Ba2H3NO6 (space group P-62m, No. 189), ε_[0001] = +1%, uniaxial; PBE+D4; atomic volume 13.8 Å³/atom [experimental value: unstrained Ba2H3NO6 (P-62m): volume 13.09 Å³/atom (150 K, diffraction)]
InScO3 (space group R-3c); DFT (LDA); atomic volume 11.9 Å³/atom
MgZnSn2O6 (space group R3, No. 146), biaxial ε∥ = +2.4%, (0001) plane; MACE-MPA-0 (machine-learned potential); atomic volume 12.1 Å³/atom
WMo2Pt6 (space group C2/m, No. 12); EAM (force field); atomic volume 15.6 Å³/atom
NaMg14Nb (space group P-6m2, No. 187); SCAN; atomic volume 22.3 Å³/atom
TiTaNbC3 (space group I4mm, No. 107), ε_[110] = -1%, uniaxial; DFT-r2SCAN; atomic volume 10.8 Å³/atom
AlB2P2As (space group P3m1, No. 156); MACE-MPA-0 (machine-learned potential) (remark: doubtful: it relaxed to a cell whose proportions differ from the given one's by over 8%); atomic volume 14.6 Å³/atom
TaSiC2 (space group P6_3mc, No. 186), ε_[1-100] = +4.5%, uniaxial; DFT-PBE; atomic volume 12.8 Å³/atom
MgCu2 (space group I4/mmm, No. 139), ε_[100] = -1.5%, uniaxial; PET-MAD-S 1.6 (machine-learned potential); atomic volume 13.8 Å³/atom [experimental value: unstrained MgCu2 (Fd-3m): volume 14.42 Å³/atom (diffraction)]
β-Ga2O3 (space group C2/m); DFT-PBEsol; atomic volume 10.6 Å³/atom [experimental value: volume 10.44 Å³/atom (273 K, diffraction)]
MnCoNi6 (space group Pmm2); MEAM (force field); atomic volume 11.2 Å³/atom
Ba3HfSn2O9 (space group P4/mmm, No. 123); PET-MAD-S 1.6 (machine-learned potential); atomic volume 14.3 Å³/atom